Simulation summary

Q: What does AM05 give for Ba3Ge3PbSn2Sr3 (space group C2)?
A: The computed band gap is 0.00 eV.

Task: estimate the HSE12s result for CaIn3Sc2(1 0 1) (space group P4/mmm) (slab thickness = 13.6 Å).
Answer: computed band gap 0.00 eV

Task: estimate the SCAN+rVV10 result for BrF2HgRb(0 1 0) (space group P21/m) (slab thickness = 9.7 Å).
Answer: computed band gap 2.80 eV

Task: estimate the HISS result for Cs3O2S2V (space group Imm2).
Answer: computed band gap 3.80 eV

Task: estimate the HSE06 hybrid DFT result for the (10-11) surface of Au3Al2 (space group R-3m) (10.5 Å film).
Answer: computed band gap 0.00 eV

Task: estimate the DFT (PBEsol) result for Nb4Ta5Zr (space group P4/mmm).
Answer: computed band gap 0.00 eV

Task: estimate the HSE06 hybrid DFT result for the (100) surface of BaZn2AlGe (space group I4mm) (6.7 Å film).
Answer: computed band gap 0.00 eV

Q: What does HSE06 hybrid DFT give for InNiSc2(1 1 0) (space group P4/mmm) (slab thickness = 4.5 Å)?
A: The computed band gap is 0.00 eV.

Task: estimate the HSE06 hybrid DFT result for a (11-20) surface slab of BRu (around 7 Å in thickness).
Answer: computed band gap 0.00 eV

Q: What does HSE12s give for SbSiTe3 (space group R-3)?
A: The computed band gap is 0.91 eV.
As measured, it has a band gap of 0.6 eV (powder, optical absorption edge).

Task: estimate the HSE06 hybrid DFT result for HgISbTe (space group Cm).
Answer: computed band gap 1.39 eV

Task: estimate the HSE06 hybrid DFT result for CoGa2Ru (space group Fm-3m).
Answer: computed band gap 0.00 eV